DFT results

When silver gallium ditelluride (I-42d) (+1% (001) biaxial strain) is calculated with r²SCAN, the volume is 30.8 Å³ per atom. As measured, unstrained AgGaTe2 (I-42d) has a volume of 29.51 Å³/atom (diffraction).

We ran PET-MAD-S 1.6 (machine-learned potential) on InGa2Sc3N6 (Amm2) and found that its volume is 12.8 Å³ per atom.

When Au3InBi (P3m1) (+3% (0001) biaxial strain) is calculated with OFR2, the volume is 23.1 Å³ per atom.

When TaNbPd6 (P21/m) is calculated with r²SCAN, the volume is 15.3 Å³ per atom.

We ran r²SCAN on BaTl2Se2O8 (R-3m) and found that its volume is 17.0 Å³ per atom.

When CoNi5Cu4 (P4/mmm) is calculated with GGA-PBEsol, the volume is 10.7 Å³ per atom.

We ran r²SCAN on In3AlN2As2 (P3m1) and found that its volume is 20.0 Å³ per atom.

When Ti4O5 (I4/m) (+2% (100) biaxial strain) is calculated with GGA-PBEsol, the volume is 10.1 Å³ per atom.

When CuO (C2/m) is calculated with MACE-MPA-0 (machine-learned potential), the volume is 10.9 Å³ per atom. In the lab, CuO (C2/c) shows a volume of 9.85 Å³/atom (diffraction).

When Cu4Sb4Se3STe4 (Pm) (-2% (001) biaxial strain) is calculated with r²SCAN+D3(BJ), the volume is 24.5 Å³ per atom.

When Ba2MnZn2As2O2 (I4/mmm) (ferromagnetic (001) planes stacked antiferromagnetically) is calculated with GGA-PBEsol, the volume is 18.5 Å³ per atom.

When sodium hexafluoroscandate (Fm-3m) is calculated with HSE06, the volume is 14.6 Å³ per atom. Experiment gives Na3ScF6 (P21/c) a volume of 13.20 Å³/atom (diffraction).